First-principles data

* ordered Sn₁.₅Ge₁.₅N₄ (space group Pm, #6), -3% equibiaxial strain in (001): LDA (remark: doubtful) hole eff. mass (directional harmonic avg.) 1.948 m0
* hafnium molybdenum nitride (HfMoN₂) (space group P6̄m2, #187): SevenNet-0 (machine-learned potential) heat of formation -1.05 eV atom⁻¹
* ordered PtGe₀.₂₅Si₀.₇₅ (space group Pm, #6), +1% uniaxial strain parallel to [010]: PET-MAD-S 1.6 (machine-learned potential) total energy per atom referenced to zero strain 0.358 meV atom⁻¹, axial stress under uniaxial loading (tensile positive) 0.850 GPa
* silver chromium diselenide (space group R3m, #160), +1% equibiaxial strain in (0001): LDA max. atomic spin moment ms 3.227 μ_B, total energy per atom referenced to zero strain 1.121 meV atom⁻¹, mean in-plane stress (negative in compression) 0.899 GPa [measured: unstrained AgCrSe2 (hexagonal delafossite-type, polar R3m): ordered moment 2.53 μB (for Cr, 1.5 K, neutron powder diffraction)]